Calculated properties

HSE06 predicts that RbBa2OsO6 (P21/c) has a calculated direct gap Eg^dir of 1.11 eV.
HSE06 gives C17H13BrN4O2S (P-1) a calculated direct gap Eg^dir of 3.46 eV and a calculated fundamental gap including spin–orbit effects of 3.46 eV.
HSE06 gives SnLiKF4 (P2_1/m) a calculated direct gap Eg^dir of 4.22 eV, a calculated fundamental gap including spin–orbit effects of 3.92 eV and a calculated spin-orbit-corrected direct band-gap energy of 4.21 eV.
HSE06 predicts that PuEr2Cs3S6 (C2/m) (remark: 4f levels left out) has a calculated direct gap Eg^dir of 2.62 eV.
r²SCAN predicts that KH2PO4 (P21/c) has a calculated direct gap Eg^dir of 6.26 eV. In experiments on KH2PO4 (I-42d), the band gap is 6.95 eV (298 K).
HSE06 gives TaCa5N5 (Pbcm) a calculated direct gap Eg^dir of 2.59 eV, a calculated fundamental gap including spin–orbit effects of 2.51 eV and a calculated spin-orbit-corrected direct band-gap energy of 2.59 eV.
HSE06 gives CrMgKBr6 (P-31c) a calculated direct gap Eg^dir of 3.30 eV.
HSE06 gives V2Nb2SrO11 (R-3m) a calculated direct gap Eg^dir of 3.58 eV and a calculated fundamental gap including spin–orbit effects of 3.54 eV. In the lab, V2Nb2SrO11 (Cm) shows a band gap of 2.01 eV (powder, UV-vis diffuse reflectance).
HSE06 gives lanthanum dicyanamide (Cmcm) a calculated direct gap Eg^dir of 5.04 eV and a calculated fundamental gap including spin–orbit effects of 5.02 eV.
HSE06 predicts that Cs2AgAlSb2 (Ibam) has a calculated direct gap Eg^dir of 0.72 eV, a calculated fundamental gap including spin–orbit effects of 0.53 eV and a calculated spin-orbit-corrected direct band-gap energy of 0.58 eV.
HSE06 predicts that CdCuF4 (I4/mcm) has a calculated direct gap Eg^dir of 5.49 eV.
HSE06 predicts that ThAuRbTe3 (Cmcm) has a calculated direct gap Eg^dir of 1.57 eV, a calculated fundamental gap including spin–orbit effects of 1.41 eV and a calculated spin-orbit-corrected direct band-gap energy of 1.44 eV.
r²SCAN gives Rb3BiPa2O9 (P-3m1) a calculated direct gap Eg^dir of 2.37 eV and a calculated fundamental gap including spin–orbit effects of 1.84 eV.
HSE06 predicts that TiTmO3Cl (C2/m) (remark: 4f levels left out) has a calculated direct gap Eg^dir of 4.89 eV.
GW (G0W0 from r²SCAN) gives Mg3Se2S (Cc) a calculated direct gap Eg^dir of 4.84 eV, a quasi-particle pole strength at the valence band top of 0.79, a renormalisation factor Z at the conduction-band minimum of 0.83, a calculated fundamental gap including spin–orbit effects of 4.75 eV and a calculated spin-orbit-corrected direct band-gap energy of 4.75 eV.
HSE06 gives Ac2Ba2S5 (Cmce) a calculated direct gap Eg^dir of 3.06 eV, a calculated fundamental gap including spin–orbit effects of 2.95 eV and a calculated spin-orbit-corrected direct band-gap energy of 2.98 eV.
HSE06 predicts that Rb3AgNp2O9 (P-3m1) has a calculated direct gap Eg^dir of 2.17 eV, a calculated fundamental gap including spin–orbit effects of 1.69 eV and a calculated spin-orbit-corrected direct band-gap energy of 1.69 eV.
HSE06 gives Li3ReH8 (Cm) a calculated direct gap Eg^dir of 3.44 eV, a calculated fundamental gap including spin–orbit effects of 3.36 eV and a calculated spin-orbit-corrected direct band-gap energy of 3.47 eV.
HSE06 gives Co3Li2O6 (Cc) a calculated direct gap Eg^dir of 2.69 eV.
HSE06 predicts that HfCrSr2O6 (I4/m) has a calculated direct gap Eg^dir of 1.95 eV and a calculated fundamental gap including spin–orbit effects of 1.93 eV.
r²SCAN+rVV10 gives TlScP2S6 (Fdd2) a calculated direct gap Eg^dir of 2.63 eV and a calculated fundamental gap including spin–orbit effects of 2.58 eV.
HSE06 predicts that FeYbKO3 (Cmcm) has a calculated direct gap Eg^dir of 2.41 eV.
HSE06 predicts that V2HfF8 (C2/m) has a calculated direct gap Eg^dir of 3.84 eV and a calculated fundamental gap including spin–orbit effects of 3.66 eV.
HSE06 gives MnRb2SbF6 (I4/mmm) a calculated direct gap Eg^dir of 2.26 eV and a calculated fundamental gap including spin–orbit effects of 2.15 eV.
HSE06 predicts that C10H10Br4Cl2N2O2U (P-1) has a calculated direct gap Eg^dir of 3.77 eV, a calculated fundamental gap including spin–orbit effects of 3.36 eV and a calculated spin-orbit-corrected direct band-gap energy of 3.39 eV.
HSE06 predicts that C6H3FeN2O5 (C2/c) has a calculated direct gap Eg^dir of 2.15 eV.
HSE06 predicts that PbSe (P63/mmc) has a calculated direct gap Eg^dir of 0.47 eV and a calculated fundamental gap including spin–orbit effects of 0.00 eV. As measured, PbSe (cubic, Fm-3m) has a band gap of 0.27 eV (300 K). As measured, PbSe (rocksalt, Fm-3m) has a smallest direct gap of 0.29 eV (300 K, direct).
HSE06 predicts that RuCaSr2O6 (I4/m) has a calculated direct gap Eg^dir of 0.92 eV.
r²SCAN+U predicts that Ti2PuCaO6 (Pc) has a calculated direct gap Eg^dir of 0.67 eV and a calculated fundamental gap including spin–orbit effects of 0.52 eV.
r²SCAN+rVV10 predicts that ordered Ba0.75Sr0.25Cl2 (I4/mmm) has a calculated direct gap Eg^dir of 5.67 eV.
r²SCAN predicts that PuMgO4 (P2_1/c) has a calculated direct gap Eg^dir of 0.65 eV and a calculated fundamental gap including spin–orbit effects of 0.56 eV.
HSE06 predicts that C16H15N3S2 (P-1) has a calculated direct gap Eg^dir of 2.75 eV and a calculated fundamental gap including spin–orbit effects of 2.72 eV.